* wurtzite ZnSe (P63mc): DD-RSH-CAM computed largest eigenvalue gap in the neighborhood of the Fermi level 3.112 eV, computed occupied-unoccupied gap 3.112 eV [measured: band gap = 2.8 eV (wurtzite, 300 K, direct)]
* KNaTa₂O₆ (Amm2, No. 38), V(Na)⁰ center, 40-atom supercell: HSE06 computed largest eigenvalue gap in the neighborhood of the Fermi level 3.618 eV, computed occupied-unoccupied gap 0.000 eV
* In2Sb4O8BrCl (I4/mmm): rMS-RPBEl (remark: doubtful: it includes the strain energy of another functional's geometry) heat of formation -1.14 eV/atom
* Zr2FeIn (P4/mmm), (110) surface, 4.4 Å film: HSE06 near-EF spin polarization 17.55 %
* Nb₃Ir (Pm-3n, No. 223), Co(Nb) center, substitution level 1/24: rev-vdW-DF2 (remark: doubtful: it includes the strain energy of another functional's geometry) substitution energy 0.93 eV
* RbHgF2Br (P21/m): r²SCAN+D3(BJ)-ATM atomic volume 24.9 Å3/atom
* La₃CoBi(100) slab (I4/mcm, No. 140), film thickness 3.7 Å: PBEsol work function 2.25 eV
* CsK₃H₄S₂Se₂ (P1, No. 1): r²SCAN heat of formation -0.86 eV/atom
* Ca₃PtGa₃Sn₂(10-10) slab (P-62m, No. 189), film thickness 6.2 Å: PBEsol density of states N(E) averaged over approximately EF ± 0.2 eV 0.785 states/eV per atom
* BeAg₂SnSe₄ (I-4, No. 82): PBEsol (remark: without LO-TO splitting) highest optical phonon frequency at Γ 471 cm-1
* Zr₃TiVGe₃ (P-31m, No. 162), Sb(Ge) center, substitution level 1/12: PBEsol substitution energy 0.64 eV
* Pd₈AuIn₂ (Immm, No. 71): PBEsol atomic volume 16.2 Å3/atom
* InO (I4/mmm): HSE06 computed largest eigenvalue gap in the neighborhood of the Fermi level 1.610 eV, computed occupied-unoccupied gap 1.610 eV
* rhombohedral copper(I) ferrite, Mn(Fe) center, substitution level 1/7: r²SCAN density of states N(E) averaged over approximately EF ± 0.4 eV 0.330 states/eV per atom, near-EF spin polarization -91.32 %, net magnetic moment of the simulation cell (spin only) 32 μ_B, maximum atom-resolved spin moment 4.036 μ_B
* CoNi₃B₄ (Cm, No. 8): SevenNet-l3i5 (machine-learned potential) atomic volume 8.0 Å3/atom
* Hf₂N₂Se (P6₃/mmc, No. 194), Si(N) center, substitution level 1/16: PBE0-1/3 (remark: doubtful) computed largest eigenvalue gap in the neighborhood of the Fermi level 1.619 eV, computed occupied-unoccupied gap 1.619 eV
* Sr₃TiFe₂O₉ (P-3m1, No. 164), V(Sr)⁰ center (site 2 of 2), 45-atom supercell: HSEsol net magnetic moment of the simulation cell (spin only) 22 μ_B, maximum atom-resolved spin moment 3.964 μ_B
* Sr2Pd4Sn3As (P-4m2): r²SCAN density of states N(E) averaged over approximately EF ± 0.4 eV 0.450 states/eV per atom
* Ni₂Cu₃Al₂In₃ (Cm, No. 8): MACE-MPA-0 (machine-learned potential) bulk modulus K 96 GPa
* AlGaS₃ (Cc, No. 9): r²SCAN volumetric mass density 2.654 g cm⁻³, mean nearest-neighbor separation 2.238 Å, length of lattice vector a 9.550 Å, b-axis length 9.538 Å, cell length c 7.123 Å, β (conventional cell) 131.9 deg
* Ti5C3Si2 (C2/m): r²SCAN density of states N(E) averaged over approximately EF ± 0.4 eV 0.332 states/eV per atom
* Ca₄NiO₆ (R-3c, No. 167): PET-OMat-S+D3(BJ) (machine-learned potential) arithmetic mean of the Voigt and Reuss shear moduli 67.95 GPa, modulus of elasticity (Hill average) 171.0 GPa, c11 197.6 GPa, c12 76.51 GPa, c13 66.38 GPa, c33 249.5 GPa
* V₂Al₃(001) slab (P4₁32, No. 213), film thickness 10.0 Å: HSE06 computed Eg 0.00 eV
* SrCaNI(11-20) slab (R-3m, No. 166), film thickness 7.7 Å: r²SCAN ionisation energy 3.41 eV
* Y2ScAu2 (P4/mbm), (101) surface, 11.8 Å film: BLYP computed Eg 0.00 eV
* α-cristobalite GeO2 (P41212), P substituting for Ge, 1 in 8: PBEsol computed largest eigenvalue gap in the neighborhood of the Fermi level 3.249 eV, computed occupied-unoccupied gap 0.000 eV [measured: undoped GeO2 (rutile, P42/mnm): band gap = 4.68 eV (10 K, optical absorption)]
* Sr₃Al₂SnGe (Imm2, No. 44): SevenNet-0 (machine-learned potential) heat of formation -0.53 eV/atom
* YScAs (P4/nmm), (100) surface, 4.1 Å film: PBEsol density of states N(E) averaged over approximately EF ± 0.2 eV 1.613 states/eV per atom
* V₂CrS₆ (C2/m, No. 12), freestanding sheet, number of layers: 2: rVV10 work function 5.75 eV
* BaIr₂In₅ (Immm, No. 71): PBEsol density of states N(E) averaged over approximately EF ± 0.2 eV 0.498 states/eV per atom, arithmetic mean of the Voigt and Reuss shear moduli 28.25 GPa, modulus of elasticity (Hill average) 74.44 GPa, ν_VRH 0.317, longitudinal acoustic velocity (polycrystalline average) 3.311 km s⁻¹, aggregate shear-wave velocity VS 1.713 km s⁻¹
* Ga₈PAs₆Sb (Pm, No. 6), V(As)⁰ center (site 1 of 6), supercell size: 32 atoms, reference: pure elements: PBEsol defect formation enthalpy ΔHf 2.60 eV
* ScCuIn (P6₃/mmc, No. 194), Y(Sc) center, substitution level 1/12: r²SCAN density of states N(E) averaged over approximately EF ± 0.4 eV 0.638 states/eV per atom